Simulation summary

Task: estimate the DFT (r2SCAN) result for HfTiMnRu in F-43m (remark: doubtful).
Answer: volume 15.3 Å³/atom

Q: What does SOGGA give for Zn3Ru2OsF18 in P3 (remark: doubtful: the cell isn't fully relaxed)?
A: The volume is 12.8 Å³/atom.

Task: estimate the PET-MAD-S 1.6 (machine-learned potential) result for IrSn2Pb2 in Pnc2.
Answer: volume 25.3 Å³/atom

Task: estimate the hybrid DFT (HSE06) result for tetragonal silver cadmium iodide in I-42m.
Answer: volume 40.0 Å³/atom

Task: estimate the DFT-PBEsol result for Nb8Ni in I4/mmm.
Answer: volume 16.8 Å³/atom

Task: estimate the DFT (r2SCAN) result for Ni2Sn2Sb in P2_1/m.
Answer: volume 18.8 Å³/atom

Q: What does DFT-PBEsol give for Sr4Li4Cu3AgO8 in Pm?
A: The volume is 13.9 Å³/atom.

Q: What does DFT-PBEsol give for Mg2La3Cd in Amm2?
A: The volume is 28.0 Å³/atom.

Task: estimate the DFT-PBEsol result for MgNbFeNi in F-43m.
Answer: volume 13.4 Å³/atom

Task: estimate the DFT-PBEsol result for CaSc4Ga5 in P4/mmm.
Answer: volume 19.1 Å³/atom

Task: estimate the DFT (r2SCAN) result for MgScCu2 in Fm-3m.
Answer: volume 16.0 Å³/atom

Q: What does DFT-PBEsol give for CaHgBr2 in R-3m?
A: The volume is 35.0 Å³/atom.

Q: What does r2SCAN+D3(BJ) give for ZrSe2I2 in C2/m?
A: The volume is 32.7 Å³/atom.

Task: estimate the rigid-ion Morse (force field) result for Sr2TiSnO6 in Fm-3m.
Answer: volume 12.7 Å³/atom

Q: What does DFT-PBEsol give for Ca2CuAgTe2F2 in P-4m2?
A: The volume is 19.2 Å³/atom.

Task: estimate the DFT-PBEsol result for ordered MoAs1.5P0.5 in P1.
Answer: volume 16.1 Å³/atom

Task: estimate the MACE-MPA-0 (machine-learned potential) result for Re8CrFeSi6 in I-42m.
Answer: volume 13.1 Å³/atom

Q: What does DFT (LDA) give for CsKNaP in P-3m1?
A: The volume is 31.3 Å³/atom.

Task: estimate the HISS result for NpRh3 in R-3m (remark: doubtful).
Answer: volume 16.3 Å³/atom
Experiment gives NpRh3 (Pm-3m) a volume of 16.41 Å³/atom (diffraction).

Task: estimate the DFT (r2SCAN) result for Cd2HgZn3Te6 in P31m.
Answer: volume 31.7 Å³/atom

Task: estimate the DFT (r2SCAN) result for zinc-blende ZnS in F-43m.
Answer: volume 19.4 Å³/atom
Experimentally, it has a volume of 19.09 Å³/atom (diffraction).

Q: What does DFT (r2SCAN) give for LaRuPbSi in P21/m?
A: The volume is 22.4 Å³/atom.

Q: What does PET-MAD-S 1.6+D3(BJ) (machine-learned potential) give for RaAg2SiSe4 in I222 (remark: doubtful)?
A: The volume is 27.0 Å³/atom.

Q: What does DFT-PBEsol give for Ga2SeSTe in Cc?
A: The volume is 26.6 Å³/atom.

Q: What does DFT (r2SCAN) give for VCo2NiSi5 in Imm2?
A: The volume is 12.8 Å³/atom.

Q: What does DFT-PBEsol give for MgPd5Al4 in P4/mmm?
A: The volume is 14.4 Å³/atom.

Q: What does DFT (r2SCAN) give for ordered BeZn2Te0.5Se2.5 in Cm?
A: The volume is 21.9 Å³/atom.

Task: estimate the HISS result for Hg4S3Te in Pm.
Answer: volume 27.5 Å³/atom

Q: What does DFT-PBEsol give for Rb2Cu2ZrS4 in C2/m?
A: The volume is 21.1 Å³/atom.

Q: What does DFT-PBEsol give for La2AgSn2 in P4/mbm?
A: The volume is 27.8 Å³/atom.

Q: What does DFT (r2SCAN) give for Ba2CaS3 in Immm?
A: The volume is 29.8 Å³/atom.

Task: estimate the DFT (r2SCAN) result for Nb2V3Ru3 in Cmmm.
Answer: volume 14.5 Å³/atom